First-principles data

* K2NiCrF7 (#74): PBE+U total magnetic moment per atom 0.5 μB per atom
* Eu3Ni6Al2 (#229): PBE+U total magnetic moment per atom 2.0 μB per atom
* CaFeSi2O6 (#15), spins alternating (001) planes: r2SCAN total magnetic moment per atom 0.0 μB per atom
* Ni3Pd (#59), spins ferromagnetic: PBE total magnetic moment per atom 0.6 μB per atom; vs lab value: Ni0.75Pd0.25 (alloy, Fm-3m): saturation moment per atom = 0.59 μB
* Mn2P (#189), spins ferromagnetic: PBEsol total magnetic moment per atom 1.1 μB per atom
* Cr3Si (#225): PBEsol total magnetic moment per atom 0.2 μB per atom
* Ba4FeTaO8 (#65): r2SCAN total magnetic moment per atom 0.0 μB per atom
* Sr2IrNiO6 (I4/m), at 8 GPa: PBE total magnetic moment per atom 0.5 μB per atom
* Ba3FeO4F (#140): PBE+U total magnetic moment per atom 0.0 μB per atom
* CdNiVO4 (#63): PBE+U total magnetic moment per atom 0.1 μB per atom
* cubic perovskite SrRuO3: PBE (remark: doubtful) total magnetic moment per atom 0.3 μB per atom; vs lab value: SrRuO3 (Pnma): net moment = 0.324 μB/atom (roughly, extrapolated to 0 K, by SQUID magnetometry, on a single crystal)
* PdNi (R-3m), +0.75% biaxial strain in the (0001) plane: PBE total magnetic moment per atom 0.5 μB per atom
* Ba2TiRuO6 (#123): HSE06 total magnetic moment per atom 0.1 μB per atom
* FeCoPd2 (#225): r2SCAN total magnetic moment per atom 1.5 μB per atom
* Ba2MnSnO6 (#164): PBE total magnetic moment per atom 0.3 μB per atom
* IrCo2 (P-3m1), +0.8% biaxial strain in the (0001) plane: LDA total magnetic moment per atom 1.0 μB per atom
* LiVH4 (I41md): PBE (remark: not the ground state) total magnetic moment per atom 0.3 μB per atom
* Co4B3 (C2/c), -0.5% uniaxial strain along [100]: PBEsol total magnetic moment per atom 0.1 μB per atom
* CrVSe4 (#74), at 2 GPa: PBE total magnetic moment per atom 0.4 μB per atom
* VO2(R), spins alternating (001) planes: PBEsol total magnetic moment per atom 0.0 μB per atom
* TaMn2 (P63/mmc): PBEsol (remark: doubtful) total magnetic moment per atom 0.1 μB per atom
* Fe3Mn6GeSi2 (#164), -1.5% biaxial strain in the (0001) plane: WC total magnetic moment per atom 0.5 μB per atom
* Rb3CrO3 (P213): r2SCAN total magnetic moment per atom 0.4 μB per atom
* α-MnTe (P63/mmc), -1% biaxial strain in the (0001) plane: SCAN total magnetic moment per atom 0.0 μB per atom